First-principles data

Calculations on TaVN2 in Pmma with MACE-MPA-0 (machine-learned potential) (remark: without LO-TO splitting) yield a highest Γ-point phonon frequency of 488 cm⁻¹.
Calculations on Pt2Ni2Cu3Ru in #69 with PET-OMat-S (machine-learned potential) yield a volume of 12.8 Å³/atom.
With GGA-PBEsol, we obtain for Fe4ZrSi3 in P4/mmm a bulk modulus K of 237 GPa.
With RS-DDH, we obtain for Li2MnSnSe4 in I-4 (-1.5% biaxial strain in the (001) plane) a net magnetization of 0.00 μB per atom.
With HSE, we obtain for Co2SnGe2 in #164 (remark: without LO-TO splitting) a highest Γ-point phonon frequency of 335 cm⁻¹.
Calculations on Ag5AuIn2 in I4/mmm with r2SCAN+SOC yield a ΔHf of -0.07 eV per atom.
Calculations on La2CuC in #71 (keeping the La2RuC lattice) with GGA-PBEsol yield an average nearest-neighbour interatomic distance of 2.242 angstrom and a mean distance d_avg of the 2 nearest atoms from the Cu site of 1.944 angstrom.
With MACE-MPA-0 (machine-learned potential), we obtain for NaLi2Nb3O6 in Cm a volume of 10.6 Å³/atom.
With evGW@r2SCAN, we obtain for InAl3AsSb3 in #160 (keeping the GaAl3AsSb3 lattice) a theoretical smallest valence-to-conduction band gap at the same k-point of 0.811 eV.
With OFR2, we obtain for YMn2Ga2C in #123 ([100] axis strained by -3%, remaining dimensions unchanged) an average DOS within approximately ±0.2 eV of the Fermi level of 0.464 states/eV per atom, an electron spin polarization in an energy window around EF of -10.31 % and a largest atomic spin magnetic moment of 2.165 Bohr magnetons.
With MS1, we obtain for Mo2VC2 in R-3m a volume of 11.0 Å³/atom.
Calculations on MgPt2In in #139 (biaxial ε∥ = +1.5%, (001) plane) with optB88-vdW yield an average DOS within approximately ±0.2 eV of the Fermi level of 0.458 states/eV per atom, a mean magnitude of the group velocity on the Fermi surface of 6.693 10⁵ m/s, an E_strain of 1.887 meV/atom and a mean biaxial stress (tension positive) of 0.257 GPa.
With GGA-PBEsol, we obtain for Sr2CuGe in #38 (remark: without LO-TO splitting) a highest Γ-point phonon frequency of 222 cm⁻¹.
Calculations on YSc2In3 in #123 with HISS yield a theoretical bandgap of 0.00 eV.
With rVV10, we obtain for WMo3Se4Te4 in #156 (+2.25% shear deformation between [1-100] and [11-20]) (remark: without LO-TO splitting) a highest Γ-point phonon frequency of 317 cm⁻¹.
With rVV10, we obtain for beta-indium(II) selenide ([11-20] axis strained uniaxially by +1%) a theoretical bandgap of 0.00 eV. In the lab, InSe (P63/mmc) shows a band gap of 1.34 eV (as the energy of the lowest free exciton, at 17 K, by optical absorption, on a single crystal).